Computed values

Task: estimate the WC result for a Mg-for-Na substitution in NaC (Immm) (1 in 16) (remark: doubtful: it includes the strain energy of another functional's geometry).
Answer: energy of substitution 0.89 eV

Q: What does DFT-PBEsol give for BeMgSi2P4 (I-4)?
A: The mean atomic volume is 18.6 A^3/atom.

Q: What does HLE16 give for Al3In2P3Sb2(11-20) (R3m) (4.2 Å film)?
A: The calculated lowest direct bandgap is 2.303 eV.

As measured, NbN (Fm-3m) has a band gap of 0 eV (a metal, no gap).
Q: What does DFT-HSE06 give for NbN (Pm-3m)?
A: The calculated bandgap is 0.00 eV.

Q: What does MACE-MPA-0 (machine-learned potential) give for Mg8CaSrGe6 (I4/mmm)?
A: The mean atomic volume is 22.6 A^3/atom.

Q: What does DFT-HSE06 give for a Sn-for-In substitution (next to 4 P) in Al5In2P4Sb3 (Cm) (25% Sn)?
A: The calculated largest energy gap near the Fermi level is 0.368 eV and the calculated HOMO-LUMO energy gap ΔEHL is 0.000 eV.

Task: estimate the DFT-PBEsol result for FeMn2B2(101) (P4/mbm) (7.7 Å film).
Answer: magnetic moment 0.95 μB per atom

Task: estimate the DFT-PBEsol result for Sn3As2S6 (P-3) (remark: doubtful).
Answer: electron effective mass 0.35 m₀